Computed values

Compound	Space group	System	experiment	Theory	Remark	Result
WHfMn2O8	Cmmm, No. 65	-	-	LDA+U	not the ground state	total magnetic moment per atom 0.67 Bohr magnetons per atom
wurtzite GaN	P63mc	Rh substituting for Ga, 1 in 18	-	DFT-r2SCAN	-	cell length a 3.189 angstrom; length of lattice vector c 5.220 angstrom; ⟨d⟩ from the doped site to its 4 NNs 2.063 angstrom; ΔV/V (per-atom volumes) 1.094 %
SnPdPt6	P4/mmm, No. 123	neutral palladium vacancy (VPd), 32-atom supercell	-	DFT-PBEsol	-	mean density of states in a window of roughly ±0.4 eV centred on E_F 0.988 states/eV per atom
Zn4Ti7HfN4	Aem2, No. 39	distant pair	-	r2SCAN+SOC	doubtful: it includes the strain energy of another functional's geometry	pair interaction energy E_int (negative values indicate attraction) 0.001 eV
Nb2CuAl3	P63/mmc	-	-	DFT-PBEsol	-	elastic tensor component C33 320.5 GPa; elastic tensor component C44 108.8 GPa; Hill-averaged Poisson ratio 0.213
Sc2SbS	R-3m	(10-10) surface, 9.9 Å film	-	DFT-HSE06	-	work function φ 3.89 eV
AlYSi	P31m, No. 157	neutral yttrium vacancy (VY), 54-atom supercell	-	DFT-r2SCAN	-	mean outward NN displacement Δr around the defect -0.053 angstrom; greatest distance moved by any host atom 0.374 angstrom
Ga2B3N5	Cm, No. 8	-	-	evGW0@PBEsol	-	calculated largest energy gap near the Fermi level 4.136 eV; calculated occupied-unoccupied gap 4.136 eV
(110) ReTl2Cl2Br4 surface	C2/m, No. 12	11.5 Å slab	-	DFT-r2SCAN	not the ground state	valence band maximum below the vacuum level 6.11 eV
RhPdZnGa	F-43m	(110) surface, 8.5 Å film	-	vdW-DF3-opt1	doubtful: it includes the strain energy of another functional's geometry	surface energy γ 1.51 J m-2
Ni2AuCu	P4mm	(110) surface, 3.8 Å film	-	DFT-PBEsol	-	surface energy γ 1.87 J m-2
SnBi12O20	I23, No. 197	phosphorus-for-oxygen substitution (PO) (3-fold site), sublattice concentration 1/20	-	DFT-PBEsol	-	ΔE_sub 4.35 eV
IrRuO4	I41md, No. 109	neutral hydrogen interstitial defect (H_i), 24-atom supercell	-	OFR2	-	mean density of states in a window of roughly ±0.4 eV centred on E_F 0.456 states/eV per atom
(101) Ag4ScY surface	P4/mmm, No. 123	10.0 Å slab	-	DFT-r2SCAN	-	work function φ 4.18 eV
MnB4	-	(010) film, about 11 Å thick, with Ga for the outermost B	-	DFT-PBEsol	doubtful	total magnetic moment per atom 0.02 Bohr magnetons per atom
Cd2SnSe4	I-42m	Au substituting for Cd, 1 in 10	-	DFT-r2SCAN	-	net spin magnetisation per cell 1 Bohr magnetons; largest local magnetic moment (spin contribution) 0.226 Bohr magnetons
(311) Rh3W surface	Pm-3m, No. 221	10.4 Å slab	-	r2SCAN+SOC	-	work function φ 4.54 eV
Mo2Ga2C	P63/mmc	-	bulk modulus = 139 GPa (synchrotron X-ray diffraction in a diamond anvil cell)	HISS	-	bulk elastic modulus 188 GPa
Fe13Sn3	Pm-3m	-	-	DFT-r2SCAN	-	density 8.433 g/cm3; mean nearest-neighbour distance 2.511 angstrom; cell length a 5.973 angstrom; Sn–neighbour distance averaged over the 8 closest atoms 2.642 angstrom
ordered AlAs0.5Sb0.5	P3m1, No. 156	neutral antimony vacancy (VSb) (site 1 of 2), 32-atom supercell	-	DFT-HSE06	doubtful	net spin magnetisation per cell 0.500 Bohr magnetons; largest local magnetic moment (spin contribution) 0.044 Bohr magnetons
(100) Sn2Pd2Ba surface	P4/nmm, No. 129	9.5 Å slab	-	DFT-PBEsol	-	work function φ 3.77 eV
ZnCd2Te3	C2, No. 5	-	-	DFT-PBEsol	-	volume per atom 31.9 A^3/atom
(110) Al4CuIr5 surface	P4/mmm, No. 123	4.2 Å slab	-	DFT-PBEsol	-	work function φ 5.05 eV
(100) GaCo4Mn3 surface	I4/mmm, No. 139	4.0 Å slab	-	HSEsol	-	calculated band gap E_g 0.00 eV
InRh2Ba	R-3m, No. 166	-	-	r2SCAN+SOC	-	mean density of states in a window of roughly ±0.2 eV centred on E_F 0.723 states/eV per atom; mean carrier speed at the Fermi energy 3.744 10⁵ m/s
CaBSi	P-6m2, No. 187	-	-	DFT-r2SCAN	-	mean density of states in a window of roughly ±0.4 eV centred on E_F 0.291 states/eV per atom
(110) Ni5Ti3 surface	P4/mmm, No. 123	8.7 Å slab	-	DFT-HSE06	-	work function φ 4.14 eV
Al2Mn3Si3	P-1, No. 2	-	-	DFT-r2SCAN	-	mean density of states in a window of roughly ±0.4 eV centred on E_F 0.378 states/eV per atom; spin polarization ratio near the Fermi energy -73.07 %; largest local magnetic moment (spin contribution) 1.399 Bohr magnetons
PtTe5	Cmmm, No. 65	palladium-for-platinum substitution (PdPt), sublattice concentration 1/6	-	DFT-r2SCAN	-	mean density of states in a window of roughly ±0.4 eV centred on E_F 0.247 states/eV per atom
LaScZn2	P4/mmm	Y substituting for La, 1 in 8	-	r2SCAN+D3(BJ)-ATM	-	ΔE_sub -0.07 eV
Pd2PtNi7Co2	I4mm, No. 107	-	-	EAM (force field)	-	θ_D from elastic constants 346.4 K
MoTa2N3	P-6m2, No. 187	neutral nitrogen vacancy (VN) (next to 6 Ta), 24-atom cell, μ_i = μ_i(pure element)	-	DFT-r2SCAN	-	defect formation energy 4.49 eV